DFT results

formula, symmetry, case, functional, atomic volume [A^3/atom], experiment
hexagonal WSi2, -, -, r2SCAN, 13.4, WSi2 (I4/mmm): volume 13.48 Å³/atom (diffraction)
Heusler FeCo2Ge, Fm-3m, -, PBEsol, 11.4, -
tetragonal Cd1 S5 Sn4, I4/mmm, -, PBEsol, 23.1, -
6H-ZnS, P63mc, (10-10) in-plane biaxial strain of +1%, Stillinger-Weber (force field), 19.9, "unstrained ZnS (10-layer polytype, P63mc): volume 19.76 Å³/atom (diffraction)"
rhombohedral Cd2 S3 Se1 Sn2, R-3m, -, PET-OMAD-S (machine-learned potential), 22.2, -
monoclinic Sb1 Sc3 Se2 Te4, Pm, -, BEEF-vdW, 30.3, -
orthorhombic Au2 Ta1, Immm, -, optB88-vdW, 17.5, -
face-centered cubic Ar, -, -, HSE06+D3, 43.0, -
triclinic C10 Hg1 Mn2 O10, P-1, at 4.5 gigapascals, r2SCAN+rVV10, 12.4, C10 Hg1 Mn2 O10 (P-1) at ambient pressure: volume 16.19 Å³/atom (diffraction)
tetragonal Mg1 Nb2, I4/mmm, -, HSE06, 19.0, -
orthorhombic Al1 Au2 Cu1 Te4, Aem2, -, r2SCAN, 28.6, -
cubic Ni3 S4 Zn1, P-43m, -, SOGGA, 15.4, -
monoclinic Br2 Mo1 O1, C2/m, (100) in-plane biaxial strain of +2.4%, LDA, 20.6, -
trigonal Ga2 Rh2 Sn1, P-3m1, -, HSE12, 16.7, -
MnBiO3, Pm-3m, -, SevenNet-0 (machine-learned potential), 12.2, -
trigonal Hf3 S5 Se3 Sn1, P3m1, -, r2SCAN+D3(BJ), 23.6, -